compound  space group  case  method  remark  highest-frequency Γ mode without LO–TO splitting [1/cm]  observed
rock-salt vanadium nitride  -  -  PW91  without LO-TO splitting  362  -
ordered In0.5Ga0.5As  P3m1, trigonal  lattice parameters set to InGaSb2 values  PBEsol  without LO-TO splitting  182  -
cubic potassium hexabromostannate  -  -  PBE  without LO-TO splitting  202  -
BAs  P63/mmc  +0.5% biaxial strain in the (0001) plane  rev-vdW-DF2  without LO-TO splitting  797  unstrained BAs (zinc blende, F-43m): highest zone-centre phonon = 698 cm⁻¹ (single crystal, 294 K, Raman spectroscopy)
cadmium telluride  -  -0.5% strain applied along the [001] axis  PET-OMAD-S (machine-learned potential)  without LO-TO splitting  144  unstrained CdTe (F-43m): highest zone-centre phonon = 141 cm⁻¹ (Raman scattering)
Ge3NbTa2  P-3m1, trigonal  -  PET-OMat-S (machine-learned potential)  without LO-TO splitting  243  -
B2 InLa  -  -  LDA  without LO-TO splitting  106  -
Zn5STe4  R3m  -  PET-MAD-S 1.6 (machine-learned potential)  without LO-TO splitting  304  -
Cs2AuInBr6  I4/mmm  -  PBE  without LO-TO splitting  209  -
Ga2NbSc  Pmmm, orthorhombic  -  MACE-MPA-0 (machine-learned potential)  without LO-TO splitting  214  -
O4PbSi  I-4m2, tetragonal  lattice parameters set to GeSiO4 values  PBEsol  without LO-TO splitting  1087  -
Mn4N4Sn  P-43m, cubic  -  PET-OMat-S (machine-learned potential)  without LO-TO splitting  610  -
O3SnTi  Imma, orthorhombic  -  PBE  without LO-TO splitting  744  O3SnTi (R-3): highest zone-centre phonon = 706 cm⁻¹ (powder, 300 K, Raman)
Al3As2Sb  I-4m2  -  PBE  without LO-TO splitting  358  -
barium hexafluorogermanate  R-3m, rhombohedral  -  MACE-MPA-0 (machine-learned potential)  without LO-TO splitting  584  -
beta-molybdenum digermanide  I4/mmm, tetragonal  +1% biaxial (001) strain at constant perpendicular cell length  CHGNet 0.3.0 (machine-learned potential)  without LO-TO splitting  181  -
alpha-lithium oxide  -  +3.6% biaxial (001) strain at constant perpendicular cell length  r²SCAN+D3(BJ)  doubtful; without LO-TO splitting  551  unstrained Li2O (antifluorite, Fm-3m): highest zone-centre phonon = 520 cm⁻¹ (powder, Raman spectroscopy)
boron nitride  -  two-dimensional (2D) nanosheet  LDA  without LO-TO splitting  1392  -
indium(III) sulfide  R-3m, rhombohedral  (0001) biaxial strain, ε = -1.5%  PET-OMat-S+D3(BJ) (machine-learned potential)  without LO-TO splitting  303  unstrained In2S3 (beta, I41/amd): highest zone-centre phonon = 368 cm⁻¹ (300 K, Raman)
chalcopyrite copper gallium diselenide  -  +3% biaxial (001) strain at constant perpendicular cell length  PBE  without LO-TO splitting  210  unstrained CuGaSe2 (I-42d): highest zone-centre phonon = 257 cm⁻¹ (polarised infrared reflectivity)
Al2BaO6Zr  Imm2, orthorhombic  -  SevenNet-0 (machine-learned potential)  without LO-TO splitting  741  -
purple plague (Al2Au)  -  -  PBEsol  without LO-TO splitting  266  -
SiGe  Pmma  -  LDA  without LO-TO splitting  484  Si0.5Ge0.5 (diamond-type random alloy, Fd-3m): highest zone-centre phonon = 490 cm⁻¹ (film, 300 K, Raman scattering)
In3GaP4  P-4m2  +1.6% biaxial strain in the (001) plane, other dimensions held  MACE-MPA-0+D3(BJ) (machine-learned potential)  without LO-TO splitting  336  -